1. indium gallium zinc oxide (InGaZnO₄) (R3m), neutral vacant O site (next to 1 Ga and 3 In), 28-atom cell: LDA calculated widest gap near the Fermi level 0.483 eV, calculated gap between filled and empty levels 0.483 eV; vs lab value: undoped InGaZnO4 (R-3m): band gap 3.27 eV (powder, optical gap)
2. Cd4SSe2Te (Pm), under -1% of biaxial strain in the (001) plane (on the ordered crystal's own axes): PBEsol lattice constant a 7.002 Å, lattice constant b 4.288 Å, lattice constant c 7.586 Å
3. BiSb₃Se₂Te₄ (Pm), nanosheet, 2 layers: HSE06@PBE calculated smallest direct gap 0.700 eV
4. CuSnO2 (P4mm), sheet, 1 layer: LDA (remark: doubtful) work function 5.25 eV
5. Ag₃Pd (I4/mmm): r2SCAN volume 16.6 Å³/atom
6. AsCu₃Se₄ (I-42m), Mg-for-Cu substitution (site 1 of 2), 1 in 12: PW91 density of states within about 0.4 eV of the Fermi level 0.388 states/eV per atom
7. CuIn₂IrSn₂ (R-3m): MACE-MPA-0 (machine-learned potential) shear modulus (Hill average) 21.75 GPa, Young's modulus (Hill average) 58.79 GPa, elastic constant C11 99.70 GPa, elastic constant C12 53.30 GPa, elastic constant C13 49.72 GPa, elastic constant C33 89.98 GPa
8. TiNbO4 (I-4m2), (100) surface, 3.9 Å film: LDA work function 4.25 eV
9. GaS₈V₄ (F-43m), (001)-oriented surface, 9.6 Å film: CHGNet 0.3.0 (machine-learned potential) surface energy 0.16 J/m2
10. silver(I) chloride (AgCl) (P6₃mc), (10-10)-oriented surface, 14.5 Å film: PBEsol surface energy 0.01 J/m2
11. HfO₈Ti₂V (Cm): TPSS (remark: doubtful: it includes the strain energy of another functional's geometry) energy of formation -2.98 eV/atom
12. InAl2N3 (P3m1), Si substituting for Al (site 2 of 4), 1 in 12: r2SCAN+D4 (remark: doubtful: it includes the strain energy of another functional's geometry) substitution energy 1.89 eV
13. AgGeSc, slab cut parallel to the (10-10) plane, about 8 Å thick (on the ordered crystal's own axes), with Zn for the outermost Ag: PBEsol work function 4.01 eV
14. Ag₂Au₃Cu₇ (P-4m2): rSCAN (remark: doubtful) density of states within about 0.4 eV of the Fermi level 0.231 states/eV per atom
15. Mg₆S₇Zn (R-3m), neutral S-on-Mg antisite (site 3 of 3), 42-atom cell: PBE calculated widest gap near the Fermi level 0.390 eV, calculated gap between filled and empty levels 0.183 eV
16. ordered HfS₁.₅Se₀.₅ (Cm): PBEsol+D3(BJ) calculated smallest direct gap 0.363 eV